DFT results

When Al8 Ni1 Rh3 (space group Pm-3m, no. 221) is calculated with mBEEF, the atomic volume is 15.9 Å^3/atom.
When Ca2 Li3 Sc3 (space group Amm2, no. 38) is calculated with DFT-PBEsol, the atomic volume is 25.3 Å^3/atom.
When Br4 I1 Tl5 (space group C2/m, no. 12) is calculated with DFT-PBEsol, the atomic volume is 36.2 Å^3/atom.
When Al2 Ru3 Ti1 (space group P-3m1, no. 164) is calculated with DFT-PBEsol, the atomic volume is 13.5 Å^3/atom.
We ran DFT-PBEsol on Pt1 Rh1 Sc1 Sn1 (space group I-4m2, no. 119) and found that its atomic volume is 16.5 Å^3/atom.
We ran DFT-PBEsol on Ga2Al3PAs4 (space group Imm2) (remark: doubtful: it relaxed to a cell whose proportions differ from the given one's by over 8%) and found that its atomic volume is 22.3 Å^3/atom.
We ran MEAM (force field) on Cu3 Ni1 (space group I4/mmm, no. 139) and found that its atomic volume is 11.6 Å^3/atom.
We ran MACE-MPA-0+D3(BJ) (machine-learned potential) on ScAuSnS4 (space group Imma) and found that its atomic volume is 21.5 Å^3/atom.
When Mo1 Ni4 Si6 W1 (space group Pm, no. 6) is calculated with DFT-PBEsol, the atomic volume is 12.7 Å^3/atom.
When Co1 Pt3 (space group R-3m, no. 166) is calculated with SevenNet-0 (machine-learned potential), the atomic volume is 14.7 Å^3/atom. Measurements on Co1 Pt3 (Pm-3m) find a volume of 14.06 Å³/atom (diffraction).
When Al2 As3 In2 Sb1 (space group Cm, no. 8) is calculated with DFT-PBEsol, the atomic volume is 26.7 Å^3/atom.
When Ag1 Au3 Pd4 Pt1 (space group Imm2, no. 44) is calculated with DFT (r2SCAN), the atomic volume is 16.1 Å^3/atom.
When SrLaCo2O5 (space group P4/mmm) is calculated with r²SCAN+rVV10, the atomic volume is 12.5 Å^3/atom.
We ran DFT-PBEsol on Hf1 P2 Sb2 Zr3 (space group Cm, no. 8) and found that its atomic volume is 20.5 Å^3/atom.
We ran r²SCAN+SOC on Nb2 Si6 W1 (space group C222, no. 21) and found that its atomic volume is 14.1 Å^3/atom.
When Cu4 Hg2 S4 Se1 Si2 Te3 (space group P1, no. 1) is calculated with PET-OMat-S (machine-learned potential), the atomic volume is 23.2 Å^3/atom.
When Mo1 S3 Se1 V1 (space group Cm, no. 8) is calculated with rev-vdW-DF2, the atomic volume is 17.8 Å^3/atom.
When Fe1 Hf1 Li1 O6 Ti1 (space group R3, no. 146) is calculated with MACE-MPA-0 (machine-learned potential), the atomic volume is 11.0 Å^3/atom.
When lithium aluminum selenide (space group I-42d, no. 122) is calculated with DFT (LDA), the atomic volume is 22.2 Å^3/atom.
We ran MACE-MPA-0 (machine-learned potential) on Co8 In1 (space group I4/mmm, no. 139) and found that its atomic volume is 12.0 Å^3/atom.
We ran DFT-PBEsol on As2 Fe1 Rh1 Sr1 (space group I-4m2, no. 119) and found that its atomic volume is 18.5 Å^3/atom.
We ran DFT (r2SCAN) on Cu2 Ge1 Hg1 S3 Te1 (space group Cm, no. 8) and found that its atomic volume is 21.9 Å^3/atom.
We ran DFT-PBEsol on Au1 Rh2 Y2 (space group P4/mbm, no. 127) and found that its atomic volume is 19.5 Å^3/atom.
We ran SevenNet-l3i5 (machine-learned potential) on SnGe3Si3C (space group Pm) and found that its atomic volume is 20.4 Å^3/atom.
When Bi1 Lu2 N1 (space group P4/nmm, no. 129) is calculated with DFT (r2SCAN), the atomic volume is 21.9 Å^3/atom.
We ran DFT-PBEsol on Fe4 H4 Ti3 Zr1 (space group Fmm2, no. 42) and found that its atomic volume is 9.6 Å^3/atom.
When As2 Bi3 La6 Sb1 (space group C2, no. 5) is calculated with DFT-PBEsol, the atomic volume is 32.6 Å^3/atom.
We ran hybrid DFT (HSE06) on Cu2 F2 S1 Se1 Sr2 (space group P4mm, no. 99) and found that its atomic volume is 17.8 Å^3/atom.
When Au2 Cu1 Pb1 Te4 (space group Fmm2, no. 42) is calculated with DFT (r2SCAN), the atomic volume is 31.1 Å^3/atom.
When Y2Ag2Sn (space group P4/mbm) is calculated with DFT-PBEsol, the atomic volume is 22.9 Å^3/atom.
When Ca1 Ir2 O6 (space group P-31m, no. 162) is calculated with DFT-PBEsol (remark: doubtful), the atomic volume is 12.7 Å^3/atom.
When KNa2LaI6 (space group R3) is calculated with BLYP+D3(BJ), the atomic volume is 39.9 Å^3/atom.